Computed values

formula  space group  system  measured  theory  remark  result
cubic CaSrCrSnO₆  #216  -  -  DFT (PBEsol)  -  net magnetic moment μ 0.20 μ_B/atom
tetragonal ZrMnPd₆  #123  -  -  DFT (PBEsol)  -  incompressibility 186 GPa
rhombohedral RbAuF₆  #148  +1% equibiaxial strain in (0001), other strain components zero  -  hybrid DFT (HSE06)  -  computed min. direct gap 4.568 eV
tetragonal K₂BaIrO₄  #119  -  -  hybrid DFT (HSE06)  -  length of lattice vector a 6.327 angstrom; c 7.105 angstrom; theoretical density 5.509 g/cm3; mean NN distance 2.230 angstrom; shortest Ba nearest-neighbour distance 2.876 angstrom; maximum first-shell Ba–neighbour separation r_max 2.876 angstrom
rhombohedral MgPb₂Sn₂Te₅  #160  -  -  PET-OMAD-S (machine-learned potential)  -  G_VRH 20.24 GPa; VRH Young's modulus 52.15 GPa; elastic stiffness constant C11 65.28 GPa; elastic stiffness constant C12 22.57 GPa; elastic stiffness constant C13 34.30 GPa; elastic stiffness constant C33 57.10 GPa
HfTa2TiO8  P2/m  at 5 GPa  -  DFT (PBEsol)  -  net magnetic moment μ 0.11 μ_B/atom
monoclinic Pb₂Sn₂MgCdTe₆  #5  -  -  DFT (r2SCAN)  -  V/N 31.6 Å^3/atom
cubic KBaSb  #216  -  -  SOGGA  doubtful  relative permittivity εr (electronic contribution, averaged over directions) 6.339; mean long-wavelength refractive index 2.518
monoclinic Co₂Cu₅Ni₅  #12  -  -  DFT (r2SCAN)  -  V/N 11.0 Å^3/atom
trigonal SiC  #164  -  SiC (R3m): volume 10.36 Å³/atom (diffraction)  DFT (r2SCAN)  -  V/N 10.6 Å^3/atom
trigonal K₂IrF₆  #164  -  volume 15.00 Å³/atom (diffraction)  DFT (PBEsol)  -  V/N 14.7 Å^3/atom
trigonal Co₆CAs₂  #162  at 10 GPa  -  TASK  -  electronic density of states near the Fermi level (within about 0.2 eV) 0.828 states/eV per atom; spin polarization near the Fermi level -52.35 %; largest on-site spin moment 1.249 μ_B
cubic VNi₇  #225  (001) biaxial strain, ε = +1%  -  DFT (LDA)  -  electronic density of states near the Fermi level (within about 0.2 eV) 1.341 states/eV per atom; spin polarization near the Fermi level -21.33 %; largest on-site spin moment 0.318 μ_B
hexagonal IrAl₃  #194  -  -  PET-MAD-S 1.6 (machine-learned potential)  -  V/N 15.3 Å^3/atom
trigonal InAl₃PAs₃  #156  -  -  AM05  -  formation energy per atom -0.36 eV atom⁻¹
Ta2Zn3Al3  Pmmm  -  -  DFT (PBEsol)  -  formation energy per atom -0.18 eV atom⁻¹
tetragonal V₂MnIr₉  #123  -  -  DFT (r2SCAN)  not the ground state  elastic stiffness constant C13 221.5 GPa; elastic stiffness constant C33 520.2 GPa; elastic stiffness constant C44 248.8 GPa; largest on-site spin moment 3.664 μ_B; Poisson's ratio (Voigt–Reuss–Hill average) 0.236; polycrystalline longitudinal elastic wave velocity vl 5.641 km/s
rhombohedral Pb₂Nd₂ZnW₂O₁₂  #148  -  -  hybrid DFT (HSE06)  -  computed energy gap 3.85 eV
monoclinic Ca₂SiS₄  #11  with the lattice vectors of Sr₂SiS₄  -  optB88-vdW  -  CBM effective mass 0.97 m_0
AlB6N7  R3  -  -  GFN1-xTB (tight binding)  without LO-TO splitting  highest Γ-point phonon frequency 1293 1/cm
cubic BaVS₃  #221  at 4 GPa  -  DFT (LDA)  doubtful  net magnetic moment μ 0.06 μ_B/atom
hcp Cd  -  at 4.5 GPa  -  DFT (PBEsol)  -  lowest optical phonon frequency at Γ (imaginary shown as negative) 51.73 1/cm
tetragonal IrCo₄  #87  -  -  PBEsol+DMFT  -  largest screened d-shell local moment in the paramagnetic phase 0.491 μ_B; max. instantaneous d moment 1.559 μ_B; m*/m_band 1.781
orthorhombic Zr₃Sn₃Ta₂N₂  #69  -  -  PET-OMAD-S (machine-learned potential)  -  formation energy per atom -0.23 eV atom⁻¹
monoclinic CuF₃  #12  +4.5% shear deformation between [010] and [001]  -  rev-vdW-DF2  -  net magnetic moment μ 0.50 μ_B/atom
orthorhombic ZnSiO₃  #72  +2% axial strain in the [001] direction  -  hybrid DFT (HSE06)  -  computed energy gap 5.33 eV
hexagonal Cu₂Ge₃  #194  -  -  PET-OMAD-S (machine-learned potential)  -  formation energy per atom 0.05 eV atom⁻¹
monoclinic Ge  #12  -  Ge (Fd-3m): volume 22.64 Å³/atom (298 K, diffraction)  DFT (PBEsol)  -  V/N 23.9 Å^3/atom
cubic Rh₄Co₄Hg₄Al₃Ga  #215  at 1.5 GPa  -  DFT (r2SCAN)  doubtful: the average over energy may be far from the value at the Fermi level itself, and can even change the other way  electronic density of states near the Fermi level (within about 0.4 eV) 0.554 states/eV per atom
rhombohedral Li₂PbF₆  #146  -  -  DFT (PBEsol)  without LO-TO splitting  highest Γ-point phonon frequency 502 1/cm
rhombohedral V₅Al₂C₃  #166  -  -  DFT (r2SCAN)  -  computed energy gap 0.00 eV
trigonal Ir₃NiGa₂  #164  -  -  BEEF-vdW  -  computed energy gap 0.00 eV